Calculated properties

crystal  symmetry  case  functional  remark  result  experiment
half-Heusler TaIrSn  -  -  rev-vdW-DF2  -  formation energy -0.37 eV per atom  -
TiMoSi  Ima2  -  r²SCAN+D3(BJ)+SOC  -  formation energy -0.62 eV per atom  -
wurtzite CdS  P63mc  -  hybrid DFT (HSE06)  -  calculated band gap 2.23 eV  band gap 2.42 eV (hexagonal)
PdRh2Ga3  P4/mmm  -  DFT (PBEsol)  -  volume 13.8 Å³ per atom  -
intermetallic TaNi  P4/nmm  -  EAM (force field)  without LO-TO splitting  highest zone-center phonon 232 cm⁻¹  -
intermetallic MgLaMn₂Al  I4̄m2  -  hybrid DFT (HSE06)  doubtful: it relaxed to a cell whose proportions differ from the given one's by over 8%; without LO-TO splitting  highest zone-center phonon 254 cm⁻¹  -
intermetallic SrZn₅  P6/mmm  -  DFT (r2SCAN)  -  volume 18.2 Å³ per atom  SrZn5 (Pnma): volume 19.59 Å³/atom (diffraction)
InAl₃BP₅  R3m  -  hybrid DFT (HSE06)  -  electron effective mass 0.20 electron masses  -
Cs4TlI4Cl  I4  +1.6% uniaxial strain along [100]  DFT (r2SCAN)  -  lowest optical phonon at the zone centre (negative if imaginary) 23.48 cm⁻¹  -
ordered Ga₀.₅Al₀.₅O  R3̄m  ε_[11̄00] = +2.4%, uniaxial  rev-vdW-DF2  without LO-TO splitting  highest zone-center phonon 685 cm⁻¹  -
BaMg₂AsSb  P3m1  -  DFT (PBEsol)  -  calculated band gap 0.76 eV  -
strontium zinc silicide (SrZnSi₃)  I4mm  -  hybrid DFT (HSE06)  without LO-TO splitting  highest zone-center phonon 363 cm⁻¹  -
Sr₂GeO₄  P2₁/m  at a pressure of 2 GPa  DFT (r2SCAN)  -  volume 15.2 Å³ per atom  -
Ba2NI  R-3m  -  GLLB-SC  -  calculated smallest direct gap 2.732 eV  -
intermetallic Au₅In  P6̄m2  -  DFT (PBEsol)  -  lowest optical phonon at the zone centre (negative if imaginary) 25.89 cm⁻¹; resistivity from phonons at 300 K (in the basal plane) 7.102 μΩ cm; resistivity from phonons at 300 K (along c) 6.001 μΩ cm; electron-phonon coupling constant λ 0.317; electrons' mean free path at 300 K 16.70 nm  -
Al₄Sb₃Se  Pmm2  with the lattice vectors of Sc₄Sb₃Se  DFT-LDA  -  density of states within about 0.2 eV of the Fermi level 0.373 states/eV per atom  -
cobalt germanide (CoGe₂)  Fm3̄m  -  DFT (r2SCAN)  -  lowest optical phonon at the zone centre (negative if imaginary) 180.5 cm⁻¹  -
Mg2CuGaSe4  I-42m  +2.4% uniaxial strain along [110]  DFT (PBEsol)  -  energy relative to the unstrained cell 2.546 meV/atom; uniaxial stress, positive in tension 1.414 GPa  -
MgCd2Zn2S5  Imm2  -  BLYP  -  transverse speed of sound in a polycrystal 2.449 km/s; elastic Debye temperature 280.9 K  -
intermetallic Sc₂LiGa₃  P3m1  -  r²SCAN+SOC  -  volume 17.8 Å³ per atom  -
L12 Fe₃Ga  -  -  DFT-LDA  -  density of states within about 0.2 eV of the Fermi level 0.472 states/eV per atom; mean Fermi velocity 2.923 10⁵ m/s; spin polarisation near the Fermi level -28.23 %; largest spin moment on one atom 2.355 μB  Fe3Ga (Fm-3m): ordered moment 1.5 μB (for Fe, 298 K, site A)
strontium aluminum arsenide (SrAl₂As₂)  P6₃/mmc  -  PET-OMAD-S (machine-learned potential)  -  lowest optical phonon at the zone centre (negative if imaginary) 48.16 cm⁻¹  -
Sc₂SbSe  R3̄m  -  hybrid DFT (HSE06)  -  calculated band gap 0.00 eV  -
ordered PdS₀.₅Se₀.₅  P4̄m2  -  DFT (r2SCAN)  -  density 6.619 g/cm³; mean distance to the nearest neighbour 2.370 Å; lattice constant a 3.583 Å; lattice constant c 6.327 Å; mean distance from the Pd site to its 4 nearest neighbours 2.391 Å  -
ordered MgAuAl₀.₇₅Ga₀.₂₅  P4̄3m  -  DFT (PBEsol)  -  volume 19.7 Å³ per atom  -
BaRu₂GeAs  I4mm  -  DFT (PBEsol)  -  bulk modulus 78 GPa  -
GaCl  C2/m  -  rVV10  -  volume 27.3 Å³ per atom  -
Ga2Al2P3Sb  R3m  -  hybrid DFT (HSE06)  without LO-TO splitting  highest zone-center phonon 453 cm⁻¹  -
intermetallic Ca₂MgIn₃Zn₄  C222  -  DFT (PBEsol)  -  transverse speed of sound in a polycrystal 2.169 km/s; elastic Debye temperature 258.3 K  -
ordered Cu₂FeSi₀.₅Ge₀.₅S₄  Pm  -  hybrid DFT (HSE06)  -  largest spin moment on one atom 3.534 μB  -
indium selenide (In₂Se₅)  I4/m  -  HLE16  doubtful  hole mass (harmonic mean over directions) 1.620 m_e  -
SrBiBS₄  C2/m  -  DFT (PBEsol)  -  volume 22.2 Å³ per atom  -